Task: estimate the DFT-PBEsol result for monoclinic Nb₂VRe in P2/m (uniaxial strain ε = -1% along [010]).
Answer: minimum optical phonon frequency ω_min at the Γ point (imaginary modes negative) 159.1 cm-1

Task: estimate the DFT-PBEsol result for tetragonal Cu₂TlS₂ in I4/mmm.
Answer: density of states within about 0.2 eV of the Fermi energy 0.528 states/eV per atom

Q: What does DFT-PBEsol give for tetragonal Li₃PS₄ in I4̄2m?
A: The orientationally averaged effective hole mass (harmonic average) is 1.278 m0.

Q: What does HSE06@PBE give for tetragonal ordered Mg₀.₅Zn₀.₅Te in P4̄m2 ((110) plane strained biaxially by +1.6%)?
A: The calculated energy gap is 2.13 eV.

Task: estimate the PBE+D3 result for rhombohedral Bi2Se3 in R-3m.
Answer: V/N 29.3 A^3/atom
Experiment gives it a volume of 28.38 Å³/atom (diffraction).

Q: What does DFT-r2SCAN give for tetragonal CdZn₂S₂Se in I4̄m2 (uniaxial strain ε = +1% along [100])?
A: The calculated energy gap is 1.84 eV.

Task: estimate the PET-OMAD-S (machine-learned potential) result for monoclinic ordered Ge₁.₅Si₁.₅N₄ in Cc ((100) plane strained biaxially by -0.5%).
Answer: strain-induced change in total energy 0.654 meV/atom and mean in-plane stress σ_∥ (positive = tensile) -1.881 GPa

Q: What does DFT-PBEsol give for orthorhombic YSc₂InN₄ in Cmme?
A: The relative energy E_rel (reference: I4/mmm ordering) is -24.50 meV/atom and the orientationally averaged effective hole mass (harmonic average) is 0.354 m0.

Task: estimate the DFT-PBE result for orthorhombic Ba₂TiPbO₆ in Amm2 ((001) plane strained biaxially by -1.5%).
Answer: calculated energy gap 0.82 eV

Task: estimate the PBE+U result for orthorhombic Gd₃AlO₆ in Cmc2₁.
Answer: maximum site-projected spin moment 6.840 Bohr magnetons

Q: What does DFT (LDA) give for trigonal VReS₄ in P3̄m1 ((0001) plane strained biaxially by +1%)?
A: The density of states within about 0.4 eV of the Fermi energy is 0.780 states/eV per atom and the maximum site-projected spin moment is 0.001 Bohr magnetons.

Q: What does DFT (LDA) give for tetragonal RuMoGeSi₃ in P4mm?
A: The mass density is 7.374 g/cm^3, the mean nearest-neighbour (NN) spacing is 2.510 Å, the lattice constant a is 3.212 Å, the lattice constant c is 7.727 Å and the avg. NN distance at the Ru site (10 neighbors) is 2.574 Å.

Q: What does DFT (LDA) give for simple cubic Bi in Pm3̄m?
A: The V/N is 32.8 A^3/atom.
Measurements on Bi (R-3m) find a volume of 35.38 Å³/atom (diffraction).

Q: What does non-SCC DFTB (tight binding) give for orthorhombic tridymite (SiO2) in C2221 (-1% uniaxial strain along [100])?
A: The V/N is 13.7 A^3/atom.
In the lab, unstrained SiO2 (C2221) shows a volume of 15.08 Å³/atom (diffraction).

Q: What does DFT-PBEsol give for an atomically thin sheet of GeBiSbTe₄ (-2% in-plane uniaxial strain perpendicular to the shortest lattice vector) (remark: doubtful)?
A: The electron affinity (EA) is 4.86 eV.

Task: estimate the DFT-PBEsol result for SiIn in P63mc.
Answer: calculated energy gap 0.00 eV

Task: estimate the DFT-r2SCAN result for GaAlNAs in Pmm2 (+0.75% uniaxial strain along [100]).
Answer: V/N 16.1 A^3/atom

Q: What does rev-vdW-DF2 give for Mg2Pb3S4Se in Imm2 (remark: doubtful: it includes the strain energy of another functional's geometry)?
A: The formation energy per atom is -0.90 eV per atom.

Q: What does DFT-r2SCAN give for Na2LaYO4 in C2/m (-1% uniaxial strain along [100])?
A: The lattice constant a is 11.08 Å, the lattice parameter b is 3.514 Å, the lattice constant c is 6.171 Å, the mass density is 4.737 g/cm^3, the mean nearest-neighbour (NN) spacing is 2.353 Å and the shortest La nearest-neighbour distance is 2.413 Å.

Task: estimate the SevenNet-0 (machine-learned potential) result for rhombohedral Li₂TaPO₆ in R3.
Answer: V/N 9.1 A^3/atom

Task: estimate the SevenNet-l3i5 (machine-learned potential) result for tetragonal Ta₂Mo₂TiC₅ in I4/mmm.
Answer: G_VRH 123.3 GPa, VRH-averaged elastic modulus E 324.5 GPa, elastic stiffness constant C11 462.2 GPa, elastic stiffness constant C12 284.7 GPa, elastic stiffness constant C13 158.1 GPa and elastic stiffness constant C33 525.1 GPa

Task: estimate the DFT-PBEsol result for tetragonal W₂HfCN₂ in I4/mmm (remark: doubtful: it includes the strain energy of another functional's geometry).
Answer: formation energy per atom -0.40 eV per atom

Task: estimate the DFT-PBEsol result for tetragonal Ca₂FeMoBi₄ in P4̄m2 (pressurized to 3 GPa).
Answer: calculated energy gap 0.00 eV

Task: estimate the MACE-MPA-0 (machine-learned potential) result for rhombohedral ordered Al₀.₈In₀.₂N in R3̄m.
Answer: G_VRH 152.0 GPa, VRH-averaged elastic modulus E 372.3 GPa, elastic stiffness constant C11 447.8 GPa, elastic stiffness constant C12 133.9 GPa, elastic stiffness constant C13 83.27 GPa and elastic stiffness constant C33 531.6 GPa